Compound	Space group	System	Method	Remark	Result	experiment
YSc$_2$N$_3$	C2/c	-	DFT-PBEsol	-	total energy with respect to the Immm-ordered phase -0.161 meV atom⁻¹	-
LuScCl$_6$	R3	-	PET-OMat-S+D3(BJ) (machine-learned potential)	-	mean atomic volume 27.0 Å³ per atom	-
marcasite-type FeSe2	Pnnm	-	DFT-PBEsol	doubtful: the gap is so narrow that the bands may be inverted	hole effective mass m$_h$* harmonically averaged over directions 0.795 m_0	-
Cu$_2$WS$_4$	-	ultrathin sheet, +4% in-plane uniaxial strain perpendicular to the shortest lattice vector	DFT-HSE06	-	calculated minimum direct band gap 2.841 eV	-
TiWAl$_6$	P4/mmm	(001)-plane biaxial strain: -2.4%	EAM (force field)	-	mean atomic volume 16.7 Å³ per atom	-
Sr4As2O	I4/mmm	-	DFT (LDA)	-	elastic stiffness c33 109.7 GPa; elastic stiffness c44 31.38 GPa; Poisson's ratio from the Hill-averaged bulk and shear moduli 0.228; isotropic aggregate V$_P$ 4.779 km/s; polycrystalline transverse sound velocity 2.838 km/s; Debye temperature derived from elastic moduli 315.9 K	-
TaRuRhCo	Pmmm	+3% uniaxial strain parallel to [010]	DFT-r2SCAN	-	calculated VBM–CBM gap 0.00 eV	-
ordered HfS$_{0.5}$Se$_{1.5}$	P3m1	(0001)-plane biaxial strain: +1%	r2SCAN+rVV10	without LO-TO splitting	ω$_{max}$(Γ) 300 cm-1	-
Pb$_2$SnTiO$_6$	P4mm	-	DFT-PBEsol	doubtful	average electron effective mass 0.76 m_0	-
trigonal Te	P3$_1$21	under uniaxial strain of +2.4% in the [1$\bar{1}$00] direction, other dimensions fixed	DFT-PBE	without LO-TO splitting	ω$_{max}$(Γ) 132 cm-1	unstrained Te (P3221): highest zone-centre phonon 142 cm⁻¹ (Raman)
ZrZn$_3$	Pm$\bar{3}$m	-	DFT (LDA)	-	lowest zone-center optical phonon frequency (negative if imaginary) 109.7 cm-1	-
LiV$_2$O$_4$	P2$_1$/m	-4.5% uniaxial strain parallel to [001]	SevenNet-l3i5 (machine-learned potential)	-	mean atomic volume 11.4 Å³ per atom	unstrained LiV2O4 (Fd-3m): volume 10.00 Å³/atom (295 K, diffraction)